Calculated properties

[r²SCAN+rVV10] LiNbO₃, slab model of the (0001) surface, thickness ≈ 9 Å, K substituted for the outermost Li: E_vac − E_VBM = 3.61 eV
[r2SCAN] RbBr(110) surface [No. 221], 22.4 Å slab (remark: doubtful: it includes the strain energy of another functional's geometry): surface energy = 0.17 J/m^2
[PBE] Fe₂Co₃Ni₃ [No. 47]: formation energy from the elements = -0.05 eV per atom
[LDA] ZrFe₆Si₅Ge [No. 187] (remark: not the ground state; doubtful: it includes the strain energy of another functional's geometry): formation energy from the elements = -0.59 eV per atom
[PBE] CrCl₃, nanosheet: maximum site-projected spin moment = 3.096 Bohr magnetons
[PBEsol] Pt₄InSb [No. 12]: average volume per atom = 19.0 Å³ per atom
[PBE] TaNb₂BiO₁₀ [No. 38], Mo(Nb) center (site 1 of 2), substituted fraction x = 1/4: total magnetization of the cell = 1 Bohr magnetons, maximum site-projected spin moment = 0.136 Bohr magnetons
[MACE-MPA-0 (machine-learned potential)] In₂CS [No. 160]: average volume per atom = 21.3 Å³ per atom
[HSE06] wurtzite InSb(10-10) surface [No. 186], 4.0 Å slab: electron affinity = 3.40 eV; vs expt.: InSb (zincblende, F-43m): electron affinity 4.59 eV (298 K)
[rev-vdW-DF2] TiPt₂S₂Se₄ [No. 156], Ti(Pt)⁰ center (next to 3 S and 3 Se), 36-atom host supercell: D(E) averaged from about 0.4 eV below to about 0.4 eV above EF = 0.345 states/eV per atom
[LDA] ordered Ge₀.₈₇₅Si₀.₁₂₅ [No. 160], P(Ge) center (site 3 of 7), substituted fraction x = 1/28: theoretical energy separation between the highest filled and lowest empty states = 0.000 eV
[PBE] α-Al₂O₃ [No. 167], N(O) center, substituted fraction x = 1/24: substitution energy = 5.48 eV
[LDA] NiCu₄ [No. 12]: lattice constant a = 8.207 Å, unit-cell parameter b = 2.476 Å, c = 6.066 Å, density ρ = 9.687 g/cc, mean distance to the closest neighbouring atom = 2.459 Å, conventional unit-cell parameter β = 119.5 degrees
[PBE+D3(BJ)] WTe2 [Pmn21]: lattice constant a = 3.481 Å, unit-cell parameter b = 6.261 Å, c = 13.50 Å, density ρ = 9.909 g/cc, mean distance to the closest neighbouring atom = 2.740 Å, average layer-to-layer distance = 6.751 Å; vs expt.: a = 3.477, b = 6.249, c = 14.018 Å (single crystal, 113 K, single-crystal X-ray diffraction, on the paper's own axes), density 9.43 g/cm³
[RPBE+D3] K₄BePAs [No. 160]: CBM effective mass = 0.30 m₀
[PET-MAD-S 1.6 (machine-learned potential)] PbGe₃(11-20) surface [No. 156], 10.5 Å slab: surface energy = 0.75 J/m^2
[PET-OMat-S (machine-learned potential)] PdNiGeSi [Pmn21], (100) surface, 6.7 Å film: surface energy = 1.20 J/m^2
[PET-OMat-S (machine-learned potential)] CoAg [No. 187]: Voigt–Reuss–Hill shear modulus = 43.00 GPa, isotropic Young's modulus in the Voigt–Reuss–Hill (VRH) scheme = 115.8 GPa, elastic stiffness constant C11 = 205.8 GPa, elastic stiffness constant C12 = 119.4 GPa, elastic stiffness constant C13 = 69.95 GPa, elastic stiffness constant C33 = 202.9 GPa
[r²SCAN+rVV10] MoSSe [No. 164], nanosheet, number of layers: 3 (remark: doubtful): electron affinity = 4.70 eV
[SevenNet-l3i5 (machine-learned potential)] ordered Hf₀.₅Zr₀.₅O₂(100) surface [No. 59], 7.2 Å slab: surface energy = 0.89 J/m^2
[PBE] TaC [No. 139], V(C)⁰ center, biaxial ε∥ = -1.6% on (001), 32 atoms/cell: average displacement of first-nearest-neighbor atoms away from the defect site = 0.023 Å, largest atomic shift in the host crystal = 0.035 Å
[PBE] CaWO4 [I41/a], (001) surface, 11.5 Å film: E_vac − E_VBM = 7.59 eV
[PBE] In₃Al₃Sb₂P₂As₂ [No. 8] (remark: doubtful: it includes the strain energy of another functional's geometry): formation energy from the elements = -0.27 eV per atom
[PBEsol] CsCl-type LiAg(110) surface [No. 221], 11.1 Å slab: D(E) averaged from about 0.2 eV below to about 0.2 eV above EF = 0.304 states/eV per atom
[PBE] ferroelectric LiTaO3 [R3c], Nb substituting for Ta, 1 in 8: substitution energy = 0.58 eV
[PBE+D3(BJ)] In₂GaAl₂As₅ [No. 160]: theoretical bandgap = 0.40 eV
[PBEsol] ZrGeO₄(010) surface [No. 65], 6.7 Å slab: electron affinity = 5.65 eV
[PBEsol] InGaAlSb₃ [No. 156]: lattice constant a = 4.431 Å, c = 10.88 Å
[vdW-DF2] CoCrCl₆, nanosheet: maximum site-projected spin moment = 2.973 Bohr magnetons
[PBE] RbGaF₄(100) surface [No. 119], 3.7 Å slab: E_vac − E_VBM = 7.61 eV
[r2SCAN] In₂AlGaS₆ [No. 1]: density ρ = 3.508 g/cc, mean distance to the closest neighbouring atom = 2.276 Å, lattice constant a = 6.760 Å, unit-cell parameter b = 6.760 Å, c = 7.257 Å, average distance from Ga to its 4 nearest neighbors = 2.299 Å
[PBE] ordered Rb₀.₂₅K₀.₇₅Bi₂ [No. 115]: theoretical bandgap = 0.00 eV